* MgRuSi2O6 in C2/m, no. 12: PBEsol ρ 4.405 g/cc, nearest-neighbor distance averaged over all atoms 1.755 Å, a-axis length 9.904 Å, lattice parameter b 4.902 Å, lattice parameter c 4.617 Å, ∠(a, c) of the conventional cell 111.0 °
* Ag2GaBO4 in I-4: N12-SX frequency of the lowest Γ-point optical mode (negative values denote imaginary frequencies) 73.98 cm^-1
* vacancy-ordered double perovskite Rb2SnCl6 in Fm-3m: HSE06 theoretical minimum direct energy gap 3.924 eV [lab value: optical gap 4.42 eV (powder, diffuse reflectance)]
* chalcopyrite silver aluminum telluride, +1.6% uniaxial strain along [110]: r²SCAN+SOC atomic volume 30.9 A^3/atom [lab value: unstrained AgAlTe2 (I-42d): volume 29.31 Å³/atom (diffraction)]
* Au3AgBi2 in I4/mmm, no. 139: PBEsol (remark: without LO-TO splitting) maximum zone-center phonon frequency (no LO-TO splitting) 141 cm^-1
* InLaTe2 in R3m, no. 160: PBEsol electron effective mass 0.51 m_e
* Sr2IBr3 in P-4m2, no. 115: r²SCAN theoretical band-gap energy 4.31 eV
* TiGeO4 in I-4m2, no. 119, -3% biaxial strain in the (001) plane, other dimensions held: HSE06+BSE binding energy of the first direct exciton 0.439 eV, first bright exciton energy E_X 4.080 eV, index of refraction at 589 nm (excitons included) 2.282
* Zr6CuSn in Pm-3: PBEsol frequency of the lowest Γ-point optical mode (negative values denote imaginary frequencies) 106.1 cm^-1, dimensionless electron–phonon coupling λ_el-ph 0.254, electronic mean free path at T = 300 K 6.675 nm
* TaMo2VSi4 in Pmm2, no. 25: AM05 electronic DOS in a window of about ±0.2 eV centered on the Fermi energy 0.578 states/eV per atom
* Ca6ZrSe8 in Fm-3m: HSE06 theoretical band-gap energy 2.57 eV
* Al4NP2Sb in P-4m2, no. 115, +1.6% biaxial strain in the (110) plane: AM05 total energy per atom referenced to zero strain 4.122 meV per atom, mean in-plane stress (negative in compression) 2.164 GPa
* Li2MgPbSe4 in I-4, no. 82: PBEsol directionally averaged hole effective mass (harmonic mean) 0.573 m_e, polycrystalline shear modulus in the Voigt-Reuss-Hill approximation 10.79 GPa, Hill-averaged Young's modulus 28.95 GPa, C11 36.76 GPa, C12 25.24 GPa
* monoclinic nickel diphosphide, -1.5% biaxial strain in the (010) plane: vdW-DF-cx total energy per atom referenced to zero strain 5.688 meV per atom, mean in-plane stress (negative in compression) -4.282 GPa
* Ti5In in P4/mmm, no. 123: PBEsol bulk modulus 111 GPa
* In5P4Sb in I-4m2, no. 119: PET-OMAD-S (machine-learned potential) E_f -0.15 eV atom⁻¹
* Na2TlPSe4 in I-42m, no. 121: PBEsol atomic volume 27.2 A^3/atom
* Hf2SiO in P63/mmc, no. 194, +1.5% biaxial strain in the (0001) plane: r²SCAN+SOC total energy per atom referenced to zero strain 4.788 meV per atom, mean in-plane stress (negative in compression) 3.284 GPa
* Bi2O2Se in I4/mmm, at 2.5 GPa: LDA atomic volume 17.2 A^3/atom [lab value: Bi2O2Se (I4/mmm) at ambient pressure: volume 18.49 Å³/atom (diffraction)]
* BaAu2GeSe4 in I222, no. 23: HSE06 theoretical minimum direct energy gap 1.283 eV
* LuTlSSe in P-6m2, no. 187: MS-PBEl theoretical minimum direct energy gap 2.564 eV
* ScZn2Si in P4/mmm, no. 123: HSE06 electronic DOS in a window of about ±0.2 eV centered on the Fermi energy 0.212 states/eV per atom, mean Fermi velocity ⟨v_F⟩ 10.36 10⁵ m/s
* TlYTe2 in R3m: HISS electron effective mass 0.45 m_e
* WIr3O8 in R-3, no. 148: SOGGA electronic DOS in a window of about ±0.4 eV centered on the Fermi energy 0.327 states/eV per atom
* RbSrTlCl6 in P312, no. 149: PBEsol electron effective mass 0.96 m_e
* Ag2Al3 in I4/mmm, no. 139: LDA electronic DOS in a window of about ±0.2 eV centered on the Fermi energy 0.260 states/eV per atom
* CoPt8 in I4/mmm, no. 139, -0.75% biaxial strain in the (001) plane: HSE03 atomic volume 14.9 A^3/atom
* CrCo3 in Pm-3m, no. 221: r²SCAN electronic DOS in a window of about ±0.2 eV centered on the Fermi energy 1.359 states/eV per atom, mean Fermi velocity ⟨v_F⟩ 2.216 10⁵ m/s
* Ca2Os2Ge2C in C2/m, no. 12, +1.2% shear strain between [010] and [001]: r²SCAN frequency of the lowest Γ-point optical mode (negative values denote imaginary frequencies) 104.8 cm^-1
* BaZn4La in F-43m: PET-OMat-S (machine-learned potential) longitudinal wave speed c_L in a polycrystal 3.050 km s⁻¹, speed of sound (shear waves, polycrystal) 1.570 km s⁻¹, Debye temperature from elastic constants 183.7 K
* Fe8B3C in P422, no. 89: r²SCAN frequency of the lowest Γ-point optical mode (negative values denote imaginary frequencies) -249.7 cm^-1
* Cd3Mg2S4Te in R3m, no. 160: HSE06 atomic volume 26.3 A^3/atom